DFT results

hexagonal Mn3Sn (No. 194) | HSE12 | density of electronic states g(E) within roughly 0.2 eV on either side of the Fermi level 0.415 states/eV per atom | spin polarisation near the Fermi level -57.08 % | largest single-site spin moment (m_max) 4.244 Bohr magnetons [expt.: ordered moment = 3 μB (hexagonal, AB-stacked breathing kagome, for Mn, neutron diffraction)]
Co2NiAl (No. 123) | DFT (PBEsol) | net spin moment 0.70 Bohr magnetons per atom